Computed values

compound  symmetry  system  method  remark  calculated band gap [eV]  measured
MnCo2Sn3  No. 65  +2% biaxial strain parallel to (100), zero out-of-plane strain  HSE06 hybrid DFT  doubtful: it relaxed to a cell whose proportions differ from the given one's by over 8%  0.0  -
NiAuSn  I4/mmm  +1.5% uniaxial strain along [100]  HISS+SOC  -  0.0  -
LaSc2Ga2N5  No. 166  at the lattice parameters of YSc2Ga2N5  GW (G₀W₀@r2SCAN)  -  0.5  -
CaRhSn  No. 129  -  HSE06 hybrid DFT  -  0.0  -
BaB2C2  No. 140  -  HSE06 hybrid DFT  -  0.4  -
ScSbO4  Cmmm  -  GW (G₀W₀@r2SCAN)  -  3.8  -
vuorelainenite (MnV2O4)  -  -  r2SCAN meta-GGA  not the ground state  0.0  -
Pt2Cd2SSe3  No. 160  -  HSEsol  -  0.0  -
aluminum antimonate (AlSbO4)  No. 63  -  GW (G₀W₀@HSE06)  -  4.3  -
LiBa2TiO6  No. 225  at the lattice parameters of LiBa2RuO6  WC  -  0.0  -
TaWN2  No. 26  -  HSE06 hybrid DFT  -  0.0  -
Rb2ZrCl2I4  No. 12  -  DD-r2SCANH  -  4.0  -
Nb2PtAl3  No. 65  -  HSE06 hybrid DFT  -  0.0  -
LiBiW2O8  No. 82  -  DD-r2SCANH+SOC  -  4.4  -
η-Ti3N2  No. 166  -  HSE12  -  0.0  -
ZnCdAt4  No. 17  2/2 SL  HSE06 hybrid DFT  -  2.6  -
Nb2AsP  No. 160  -  HSE06 hybrid DFT  -  0.0  -
NbIrSi  No. 216  -  r2SCAN meta-GGA  -  0.7  -
Al2SSe2  No. 44  at the lattice parameters of Ga2SSe2  HSE06 hybrid DFT  -  3.3  -
ZrPt2Se6  P-3m1  -  DFT-LDA  -  0.0  -
B4P3N  Imm2  -  rVV10  -  0.4  -
YLu2TaO7  Cmcm  -  HSE06 hybrid DFT  -  5.1  -
InAlAsSb  No. 25  -3.6% equibiaxial strain in (100)  DFT (PBEsol)  -  0.3  -
MoCoAl2  P4/mmm  -  HISS  not the ground state; doubtful  0.0  -
PbSi2Ge2  Cm  -  SOGGA  -  0.0  -
Na2HfSO6  No. 148  -  HSE06 hybrid DFT  -  5.0  -
Hf2CO  No. 129  at the lattice parameters of Hf2CN  HSE06 hybrid DFT  -  0.0  -
rhombohedral aluminum carbide  -  uniaxial ε_[1-100] = -4.5%, ε_⊥ = 0  DD-r2SCANH  -  2.0  unstrained Al4C3 (R-3m): band gap = 2.3 eV (single crystal, optical absorption)
WMo2Se2Te4  No. 187  -  HSE06 hybrid DFT  -  0.9  -
YSc3S8  No. 1  -  PBE0  -  3.1  -
HfSnO4  No. 15  -  revTPSS  -  3.3  -
1T-vanadium diselenide  -  under +1.5% shear between [1-100] and [11-20]  DFT-LDA  -  0.0  -